HSE06 hybrid DFT gives the (11-20) surface of Ir-Co compound IrCo in P-6m2 (7.9 Å thick film) a work function φ of 4.38 eV.

r2SCAN+D3(BJ) predicts that Bi substituting for Se (site 3 of 3) in ZrSe3 in P21/m (8.33% Bi) has a lattice constant a of 5.378 Å, a lattice parameter b of 3.712 Å, a c lattice constant of 9.621 Å, a mean dopant–neighbour distance over the 4 closest atoms of 3.036 Å and a volume change per atom of -0.665 %.

SevenNet-0 (machine-learned potential) predicts that Cu on the Ag site in Y-Pt-Ag compound YPtAg2 in I4/mmm (sublattice concentration 1/18) has a substitution energy of 0.18 eV.

DFT (PBEsol) gives the (001) surface of calcium tantalum nitride (Ca3TaN3) in Cmcm (5.1 Å thick film) an electron affinity χ of 2.14 eV.

DFT (PBEsol) predicts that Sr2Bi2O2S3(010) in C2/m (5.9 Å thick film) has an IP of 3.66 eV.

TM predicts that ilmenite-type magnesium metagermanate has a harmonic mean of the directional hole effective masses of 1.945 m_e.

TASK gives P on the O site in KO2Cl in Cmcm (12.5% P doping) a net spin magnetization integrated over the cell of 1 Bohr magnetons and a largest local spin magnetic moment μ_spin of 0.378 Bohr magnetons.

r2SCAN meta-GGA gives the La-Co-Pd compound La8Co3Pd in R-3m (remark: doubtful: it includes the strain energy of another functional's geometry) a mixing energy relative to La2Pd and La2Co in the R-3m structure of -15.22 meV per atom.

HSE06 hybrid DFT predicts that Mo on the Ti site (site 2 of 2) in lanthanum titanium oxide (La4Ti3O12) in R-3 (sublattice concentration 1/6) has a calculated largest energy gap near the Fermi level of 2.378 eV, a calculated HOMO-LUMO energy gap ΔE_HL of 1.086 eV and a net spin magnetization integrated over the cell of 2 Bohr magnetons. Experimentally, undoped La4Ti3O12 (R-3) has a band gap of 3.95 eV (powder, diffuse reflectance onset).

DFT (PBEsol) gives Ni on the Co site in Co-Pt-Pd compound CoPt9Pd2 in P4/mmm (sublattice concentration 1/4) (remark: not the ground state; doubtful) a net spin magnetization integrated over the cell of 13.27 Bohr magnetons.

r2SCAN meta-GGA predicts that paramontroseite vanadium dioxide(100) (18.5 Å thick film) has a specific surface energy of 0.50 J/m2.

PET-OMat-S+D3(BJ) (machine-learned potential) predicts that neutral Si on the N site (next to 1 Ge) in Sn3GeSi2N8 in R3m (supercell size: 28 atoms, reference: pure elements) has a formation energy of 6.50 eV.

r2SCAN meta-GGA predicts that the Ca-Au-Bi compound Ca4Au3Bi in R-3m has a volume per atom of 26.0 Å3/atom.

HSE06 hybrid DFT gives scandium indium aluminum nitride (ScIn6AlN8) in C2/m a calculated largest energy gap near the Fermi level of 1.763 eV and a calculated HOMO-LUMO energy gap ΔE_HL of 1.763 eV.

OFR2 gives neutral Ca on the Pd site (site 2 of 4) in Ca-Mg-Pd compound CaMg2Pd9 in P4/mmm (supercell size: 24 atoms, reference: pure elements) (remark: doubtful: it includes the strain energy of another functional's geometry) a formation energy of -0.64 eV.

HSE06 hybrid DFT predicts that Cd on the Zn site in Zn2Si3O8 in C2/m (sublattice concentration 1/6) has a substitution energy of 1.75 eV.